Simulation summary

TPSS gives ordered Hf₀.₅Zr₀.₅N (P-6m2) (-1.6% biaxial strain in the (0001) plane) a DOS near EF (about ±0.2 eV) of 0.266 states/eV per atom. LAK gives HgCd₂S₂Se (P3m1) (-2.4% biaxial strain in the (0001) plane) a cell volume per atom of 27.4 Å³ per atom. PET-OMat-S+D3(BJ) (machine-learned potential) predicts that WMoS₃Se (P3m1) (+1.5% uniaxial strain along [1-100]) has a strain energy per atom of 2.366 meV per atom and a uniaxial stress (tension positive) of 2.824 GPa. PET-OMat-S (machine-learned potential) predicts that In₃BAs₄ (Pm) (+4.5% uniaxial strain along [010]) has a cell volume per atom of 25.7 Å³ per atom. LDA predicts that InB₂N₃ (Fmm2) has a calculated min. direct gap of 2.808 eV. PBEsol predicts that HfCo₂Si (P4/mmm) (-0.5% uniaxial strain along [110]) has a mean transverse strain ε_trans of 0.163 %. PBEsol gives Pb2SnTiO6 (P4mm) a calculated density of 8.540 g/cm3, a mean NN distance of 2.047 Å, a cell parameter a of 5.614 Å, a lattice parameter c of 4.176 Å and an average of the 6 shortest interatomic distances from the Sn site of 2.066 Å. PBE+D3(BJ) predicts that In₂GaAlAs₄ (R3m) has an E_f of -0.25 eV/atom. PBEsol gives Cu2BaO2 (C2/c) (on the lattice of Cu2PbO2) a calculated min. direct gap of 0.941 eV. PET-OMAD-S (machine-learned potential) predicts that beta-trimagnesium diarsenide has a min. optical phonon freq. at Γ (imag. as negative) of 108.7 cm^-1. vdW-DF-C09 gives BN (P63/mmc) (-0.5% biaxial strain in the (0001) plane) a calculated band gap Eg of 3.55 eV. In the lab, unstrained BN (hexagonal, P63/mmc) shows a band gap of 6.4 eV (approximate). PBEsol gives Ti (Fm-3m) a calculated density of 4.772 g/cm3, a mean NN distance of 2.867 Å, a cell parameter a of 4.054 Å and a shortest interatomic distance involving Ti of 2.867 Å. As measured, Ti (P63/mmc) has a density of 4540 kg/m³ (at STP). As measured, Ti (fcc, Fm-3m) has a = 4.02 Å (film, nanostructure, nanocrystalline, initial growth stage, ion-beam sputtered). r2SCAN predicts that ZrTi₃Si₃Ge (Pm) (-2.4% biaxial strain in the (001) plane) has a calculated band gap Eg of 0.00 eV. EAM (force field) predicts that Zr₆Au₂Cu (C2/m) (+2.4% shear strain between [010] and [100]) (remark: doubtful: it relaxed to a cell whose proportions differ from the given one's by over 8%) has a strain energy per atom of 0.369 meV per atom and a shear stress τ of 0.232 GPa. SCAN gives WMo₂Pt₆ (C2/m) (remark: doubtful: it includes the strain energy of another functional's geometry) an E_f of -0.48 eV/atom. PBE predicts that Na2CoSnO4 (C2/m) (-1% biaxial strain in the (001) plane) has a cell volume per atom of 11.6 Å³ per atom. PET-OMat-S (machine-learned potential) gives CdAc₄HgGe₂ (R-3m) a B0 of 46 GPa. PBE predicts that Ga7AlP3As5 (Cm) (+3% uniaxial strain along [001]) has a cell parameter a of 26.12 Å, a b of 3.971 Å, a lattice parameter c of 7.128 Å, a calculated density of 4.436 g/cm3, a mean NN distance of 2.433 Å and a shortest bond length from As to its first coordination sphere of 2.472 Å. PET-OMat-S (machine-learned potential) predicts that fluorite-type LaH2 (Fm-3m) has an isotropic shear modulus μ (Hill approximation) of 31.36 GPa, a Hill Young's modulus EH of 80.42 GPa, a c11 of 84.44 GPa, a c12 of 50.15 GPa, a c44 of 46.94 GPa and a νH of 0.282. SevenNet-l3i5 (machine-learned potential) gives Cs2HfCl3I3 (R3m) an E_f of -1.73 eV/atom. PET-OMat-S (machine-learned potential) gives In₃GaAl₂N₆ (P3m1) an E_f of -0.45 eV/atom. MACE-MPA-0+D3(BJ) (machine-learned potential) gives Cd₂ZnSe₃ (I-4m2) (-1% biaxial strain in the (001) plane) a cell volume per atom of 26.6 Å³ per atom. PBEsol gives Si (C2/m) (+1.6% biaxial strain in the (001) plane) (remark: doubtful: the gap is so narrow that the bands may be crossed or inverted) a calculated band gap Eg of 0.04 eV. Measurements on unstrained Si (diamond cubic, Fd-3m) find a band gap of 1.12 eV (300 K, absorptance spectroscopy with Tauc analysis). PBE gives Na₂BaMgP₂O₈ (P-3) (-2.25% biaxial strain in the (0001) plane, other dimensions held) a min. optical phonon freq. at Γ (imag. as negative) of 95.05 cm^-1, a mean high-frequency relative permittivity of 2.818, a direction-averaged n(0) of 1.679 and an extraordinary minus ordinary refractive index of -0.002. PBE gives Ru₃Ge (Pm-3m) (on the lattice of Fe3Ge) a DOS near EF (about ±0.2 eV) of 1.360 states/eV per atom and an average Fermi velocity of 3.126 10⁵ m/s. EAM (force field) predicts that FePtCo6 (P4/mmm) has a cell volume per atom of 11.5 Å³ per atom. PBEsol gives Mn₂Fe₃Co₃ (Pmm2) (remark: doubtful) an E_f of -0.01 eV/atom. optB88-vdW gives YPb₃ (Pm-3m) a νH of 0.408. PET-OMAD-S (machine-learned potential) gives HfZr₂N₃ (Cmcm) a B0 of 253 GPa. PBEsol predicts that a two-dimensional structure of ordered SnS₀.₇₅Se₀.₂₅ has a cell parameter a of 4.054 Å, a b of 4.243 Å, a mean NN distance of 2.623 Å, a thickness excluding van der Waals radii of 8.324 Å, a shortest bond length from Sn to its first coordination sphere of 2.579 Å and a maximum first-shell Sn–neighbour separation r_max of 3.041 Å. PBE predicts that HfZrO4 (P21/c) has a calculated band gap Eg of 3.61 eV. PET-OMAD-S+D3(BJ) (machine-learned potential) predicts that trigonal tellurium (+0.8% uniaxial strain along [11-20]) (remark: doubtful) has a min. optical phonon freq. at Γ (imag. as negative) of 48.04 cm^-1.